Simulation summary

crystal & space group & system & theory & result & experimental value \\
\hline
Ca$_{2}$Zn$_{6}$Ge$_{3}$ & P-62m, no. 189 & (11-20) facet & DFT (r2SCAN) & surface energy σ 1.00 J m⁻² & - \\
6H hexagonal perovskite Ba$_{3}$SrTa$_{2}$O$_{9}$ & - & - & hybrid DFT (HSE06) & calculated band gap 5.81 eV & - \\
CsGaP & Immm & - & DFT (r2SCAN) & cell volume per atom 33.1 Å^3/atom & - \\
CaAl2Si2-type BaMg2As2 & P-3m1 & - & an optimally tuned hybrid (PBE-based, with a spin-orbit correction) & calculated E$_{g}$^dir − E$_{g}$ (optimally tuned hybrid) 0.50 eV & - \\
CaPtGa$_{3}$ & I4mm, no. 107 & - & r²SCAN+rVV10 & area fraction of {001} facets in the Wulff shape 0.7 % & - \\
yavapaiite-type BaMo(PO$_{4}$)$_{2}$ & - & - & r²SCAN+U & cell volume per atom 14.2 Å^3/atom & volume = 14.06 Å³/atom (diffraction) \\
Nb$_{4}$Fe$_{2}$N & Fd-3m, no. 227 & - & DFT (r2SCAN) & formation energy per atom -0.47 eV per atom & - \\
Cu$_{2}$HfGa & P6$_{3}$/mmc, no. 194 & - & r²SCAN+rVV10 & shear modulus G 71 GPa; Young modulus 185 GPa & - \\
HfTa2B4 & Immm & (001) surface & DFT (r2SCAN) & surface energy σ 4.05 J m⁻² & - \\
Sr5Nb5O17 & Immm & - & DFT (PBEsol) & mass density 5.28 g/cm3; energy above the convex hull of competing phases -1 meV per atom; density of states at the Fermi level 0.09 per eV per atom & - \\
spinel MnRh$_{2}$O$_{4}$ & - & - & r²SCAN+rVV10 & net spin moment 0.00 μ_B/atom & - \\
Na$_{4}$SiO$_{4}$ (sodium orthosilicate) & P-1, no. 2 & - & r²SCAN+rVV10 & B$_{0}$ 67 GPa & - \\